- Fe2CoNiB4 [Amm2]: MGGAC mean density of states in a window of roughly ±0.2 eV centred on EF 0.430 states/eV per atom, spin polarisation near the Fermi level -20.34 %, maximum local spin moment 1.556 Bohr magnetons
- Cu3Bi3Te5Se [Cm]: DFT (r2SCAN) (remark: doubtful: the cells may differ in a second way, such as a distortion that only some of them made, so their differences needn't come from the stated change) V/N 29 Å³ per atom
- Ba2IrRhAs2F2 [P-4m2]: vdW-DF-cx mean density of states in a window of roughly ±0.2 eV centred on EF 0.530 states/eV per atom
- MnFe2Al [P4/mmm]: hybrid DFT (HSE06) magnetic moment per atom 2.4 μB/atom [experimental value: MnFe2Al (Fm-3m): saturation moment per atom = 0.395 μB (magnetization)]
- Ta2Nb2SiP7 [P1]: DFT (r2SCAN) V/N 16 Å³ per atom
- Ag9Cu [P4/m], biaxial ε∥ = +1.5%, (100) plane: DFT (r2SCAN) c 4.103 Å, ρ 10.17 g/cm^3, mean NN distance 2.817 Å, minimum distance from Ag to its nearest neighbors 2.804 Å, distance from Ag to its farthest first-shell neighbor 2.969 Å, out-of-plane strain ε⊥ for the (100) orientation -2.187 %
- Mg4MnCd3S4Te4 [Cm], under uniaxial strain of +1.5% in the [010] direction: TASK magnetic moment per atom 0.3 μB/atom
- Mo2S3Te, nanosheet: GW (G0W0 from r²SCAN) calculated electronic band gap 2.2 eV
- hexagonal close-packed ruthenium metal, biaxial ε∥ = -1.6%, (0001) plane: EAM (force field) (remark: without LO-TO splitting) maximum zone-center phonon frequency (no LO-TO splitting) 332 cm-1
- FeBiO4 [I41/a]: DFT (PBEsol) magnetic moment per atom 0.5 μB/atom
- MgBi2O6 [P-31m]: DFT (PBEsol) V/N 13 Å³ per atom
- ScBiH2ClI3 [P3m1]: r²SCAN+D3(BJ) conduction-band effective mass 0.89 mₑ
- KNa2YCl6 [R3], +3% biaxial strain in the (0001) plane, other dimensions held: MN12-SX calculated electronic band gap 5.9 eV
- Sn4N5 [C2/m]: SevenNet-l3i5 (machine-learned potential) V/N 14 Å³ per atom
- Au2Al3 [P-3m1]: PET-OMAD-S (machine-learned potential) single-crystal elastic constant C11 143.2 GPa, single-crystal elastic constant C12 106.9 GPa, single-crystal elastic constant C13 69.57 GPa, single-crystal elastic constant C33 129.1 GPa, single-crystal elastic constant C44 2.59 GPa
- Ta2Cr3C2N3 [P3m1]: LAK mean density of states in a window of roughly ±0.2 eV centred on EF 0.240 states/eV per atom
- MgZn2SeTe2 [P3m1]: DFT (r2SCAN) V/N 28 Å³ per atom
- BaSrLaTaO6 [Cm]: DFT (r2SCAN) median energy of optical transitions 8.574 eV
- Ru4Ni [I4/m]: DFT (PBEsol) E_f 0.3 eV/atom
- YNi4Cd [F-43m], +1% biaxial strain in the (001) plane: DFT (r2SCAN) mean density of states in a window of roughly ±0.2 eV centred on EF 0.674 states/eV per atom, strain energy 1.833 meV per atom, average in-plane stress (tensile positive) 2.197 GPa
- Ga4Al3P3Sb4 [R3m], biaxial ε∥ = -0.8%, (0001) plane: DFT (PBEsol) V/N 25 Å³ per atom
- C22H12N2O2S [P-1], under 2 GPa: rVV10 calculated electronic band gap 0.7 eV
- TaFePd4 [Cmmm]: hybrid DFT (HSE06) mean density of states in a window of roughly ±0.4 eV centred on EF 0.424 states/eV per atom, maximum local spin moment 3.286 Bohr magnetons
- W2CoNi2Si4 [P3m1]: SOGGA11 E_f 0.0 eV/atom